First-principles data

At the LDA level, MgTiN₂ in #59 shows a calculated smallest direct gap of 0.773 eV. According to HSE, ordered Ga₀.₂In₀.₈As₀.₆P₀.₄ in #160 (at 2 GPa) has a calculated smallest direct gap of 0.671 eV. At the GW (G0W0 from r²SCAN) level, BaVAsO6 in P312 shows a calculated smallest direct gap of 3.194 eV. At the DD-r²SCANH+SOC level, WTe₂ in #160 shows a calculated smallest direct gap of 1.094 eV. At the r²SCAN+D3(BJ) level, WSSe in #160 (biaxial ε_∥ = +1.5%, (0001) plane) shows a calculated smallest direct gap of 1.645 eV. Experimentally, WSSe (alloy, P63/mmc) has an optical gap of 1.77 eV (1 layer, micro-photoluminescence peak). At the MS1 level, ordered Mg₀.₅Zn₀.₅O in #65 (biaxial ε_∥ = +0.75%, (001) plane) shows a calculated smallest direct gap of 2.409 eV. When Mg0.5Zn0.5O (alloy, P63mc) is measured, the band gap is 4.5 eV (film). At the LDA level, Zr3Pd4Sb4 in I-42m shows a calculated smallest direct gap of 1.072 eV. According to LDA, Cs2SrZnBr6 in Fm-3m has a calculated smallest direct gap of 2.562 eV.